| compound | symmetry | system | theory | remark | result | measured |
|---|---|---|---|---|---|---|
| VMnInF₆ | P312, no. 149 | -3.6% uniaxial strain along [11-20], other dimensions held | PBEsol+U | - | highest spin moment of any atom 4.669 μ_B | - |
| rhombohedral FeLaO₃ | R-3c, no. 167 | - | HSE | - | highest spin moment of any atom 4.060 μ_B | FeLaO3 (orthorhombic perovskite, Pnma): ordered moment 3.9 μB (for Fe) |
| CoFeLa₂O₆ | R-3, no. 148 | -2.25% uniaxial strain along [0001], other dimensions held | BLYP | - | highest spin moment of any atom 3.524 μ_B | - |
| AlCrF₆ | P4/mmm, no. 123 | P4/mmm order with 33% unlike pairs | r²SCAN | - | highest spin moment of any atom 2.499 μ_B; energy per atom referenced to the Fm-3m atomic arrangement 22.22 meV per atom | - |
| CsKUBr6 | F-43m | +1.5% biaxial strain in the (111) plane, other dimensions held | HSE03 | doubtful: the cells may be in different spin or electronic states, so their differences needn't come from the stated change | highest spin moment of any atom 2.043 μ_B | - |
| In₂FeS₄ | I-4, no. 82 | -1.5% biaxial strain in the (110) plane, other dimensions held | HSE | - | highest spin moment of any atom 3.546 μ_B; E(ε) − E(0) 3.257 meV per atom; mean in-plane normal stress in the tension-positive convention -1.320 GPa | - |
| CrCuO₄ | Cmcm, no. 63 | - | M06-SX | - | highest spin moment of any atom 0.813 μ_B | - |
| Cu₂PbSr₃O₆ | P1, no. 1 | C2 order | r²SCAN | doubtful | highest spin moment of any atom 0.447 μ_B | - |
| murdochite-type MnMg₆O₈ | - | -0.5% uniaxial strain along [001] | r²SCAN | - | highest spin moment of any atom 2.658 μ_B | - |
| NbFePb₂O₆ | Fm-3m, no. 225 | +2.4% uniaxial strain along [110], other dimensions held | HSE | not the ground state | highest spin moment of any atom 4.247 μ_B; E(ε) − E(0) 5.904 meV per atom; σ (uniaxial, tension positive) 6.427 GPa | unstrained PbFe0.5Nb0.5O3 (alloy, rhombohedral perovskite, R3): ordered moment 2.55 μB (polycrystal, for Fe, 4.2 K, neutron diffraction) |
| AgRuF₆ | R-3, no. 148 | +2.4% uniaxial strain along [0001] | PBEsol+SOC | - | highest spin moment of any atom 2.014 μ_B; maximum absolute local orbital moment 0.036 μ_B | - |
| Ag3RuF7 | Cm | - | TASK | - | highest spin moment of any atom 1.590 μ_B | - |